Computed values

Q: What does r2SCAN give for BaGe2Ru2 [Fddd, No. 70]?
A: The mean energy of a set of vacancies is 2.61 eV.

Task: estimate the r2SCAN result for GdMgPt [P-62m, No. 189].
Answer: density 9.66 g/cm³, energy above competing phases -55 meV/atom, cohesive energy 4.77 eV/atom and states at Fermi level 0.61 per eV per atom

Q: What does PBEsol give for a (11-1) slab of MgN24V47 [Cm, No. 8]?
A: The surface energy is 2.8 J/m².

Task: estimate the r2SCAN result for Ti4SiN2 [P63/mmc].
Answer: energy of formation -1.3 eV per atom

Q: What does r2SCAN give for a (10-11) slab of Ca6MnN5 [P63/mcm, No. 193]?
A: The surface energy is 1.1 J/m².

Q: What does r2SCAN+rVV10 give for wolframite-type scandium tantalate?
A: The bulk modulus is 192 GPa.

Q: What does r2SCAN+rVV10 give for La3Zn9Al2 [Immm]?
A: The bulk modulus is 75 GPa.

Task: estimate the r2SCAN result for the (103) surface of Ti2MoZn [P4/mmm].
Answer: work function 4.2 eV

Task: estimate the HSE06 result for CdIn4As4Se [R3m].
Answer: calculated band gap 0.4 eV

Task: estimate the r2SCAN result for a (001) slab of B4MnW3 [Pmm2, No. 25].
Answer: surface energy 2.6 J/m²

Q: What does r2SCAN give for As3GeHf2 [P-4m2, No. 115]?
A: The density is 9.74 g/cm³, the energy above competing phases is 20 meV/atom, the cohesive energy is 4.99 eV/atom and the states at Fermi level is 0.31 per eV per atom.

Task: estimate the DD-RSH-CAM with spin-orbit coupling result for pyrite-type zinc diselenide [Pa-3, No. 205].
Answer: calculated excess of the least direct gap over the band gap by DD-RSH-CAM 0.27 eV

Task: estimate the HSE06 result for La2O2Se [P-3m1].
Answer: calculated band gap 3.4 eV

Task: estimate the r2SCAN result for interstitial O in HfGe [Pnma].
Answer: binding energy of one added O atom 2.02 eV, volume that one added O atom takes up 9.5 Å³ and change of the cell's net moment with one O atom added 0.00 μB

Q: What does r2SCAN give for AlHf3N [Cmcm, No. 63]?
A: The surface energy of the lowest termination of the easiest face is 1.95 J/m² and the work function of the lowest termination of the easiest face is 3.94 eV.

Q: What does r2SCAN give for the (11-3) surface of Hf7TiO16 [P-1]?
A: The adsorption energy of NH3 on a metal or metalloid ion is -1.53 eV.

Q: What does r2SCAN give for lambda-Fe2Mo?
A: The density is 8.81 g/cm³, the energy above competing phases is 141 meV/atom, the cohesive energy is 4.85 eV/atom and the states at Fermi level is 0.70 per eV per atom.

Task: estimate the HSE06 with spin-orbit coupling where it matters, at 300 K result for Pr2Sn2O7 [Fd-3m] (remark: without spin-orbit coupling).
Answer: density-of-states mass of the electrons in HSE06 0.33 mₑ

Task: estimate the G0W0 from r2SCAN result for Mg2Te3Zn [Cc, No. 9] (start: r²SCAN).
Answer: least direct gap by G0W0 from r2SCAN 3.53 eV and excess of the least direct gap over the band gap by G0W0 from r2SCAN 0.00 eV

Task: estimate the r2SCAN+rVV10 result for CdPPbSb [Cc, No. 9].
Answer: density 6.33 g/cm³, energy above competing phases 164 meV/atom, cohesive energy 2.63 eV/atom and states at Fermi level 0.01 per eV per atom

Q: What does r2SCAN give for Pd4B [C2/c]?
A: The energy of formation is -0.2 eV per atom.

Q: What does r2SCAN+rVV10 give for ordered Ca2ZnGe1.25Si0.75O7 [P1, No. 1]?
A: The net moment is 0.0 μB per atom.

Q: What does r2SCAN+U give for Mo2O12P3 [P1, No. 1]?
A: The energy of formation is -2.3 eV per atom.

Task: estimate the r2SCAN+rVV10 result for CuHgInTe3 [C2221, No. 20].
Answer: shear modulus 18 GPa and Young's modulus 49 GPa

Q: What does PBE0 give for Ca7F16Y [Fm-3m, No. 225]?
A: The energy of formation is -4.0 eV per atom.

Q: What does r2SCAN give for a (11-20) slab of IrB (iridium monoboride) [P-6m2, No. 187]?
A: The surface energy is 2.3 J/m².

Q: What does r2SCAN+U give for Ca4O10Ti3 [Pbca, No. 61]?
A: The energy of formation is -3.4 eV per atom.
In the lab, it shows a formation enthalpy of -5664.7 kJ/mol (298 K).

Q: What does r2SCAN give for a (100) slab of Hf3NZr6 [Cmc21, No. 36]?
A: The surface energy is 1.8 J/m².

Task: estimate the r2SCAN result for the nickel interstitial (Ni_i) in L12 titanium trialuminide [Pm-3m, No. 221].
Answer: binding energy of one added Ni atom -0.96 eV, volume that one added Ni atom takes up 15.0 Å³ and change of the cell's net moment with one Ni atom added 0.00 μB

Q: What does r2SCAN give for B1 titanium carbide (spin polarization neglected)?
A: The volume is 10 Å³ per atom.
In the lab, TiC (Fm-3m) shows a volume of 10.13 Å³/atom (diffraction).

Task: estimate the HSE06 result for Ag2GeHgS4 [Pc, No. 7].
Answer: calculated least direct gap 1.54 eV and calculated band gap with spin-orbit coupling 1.53 eV

Q: What does r2SCAN give for AgNb2Se4 [P3m1, No. 156]?
A: The density is 6.60 g/cm³, the energy above competing phases is 38 meV/atom, the cohesive energy is 4.52 eV/atom and the states at Fermi level is 0.49 per eV per atom.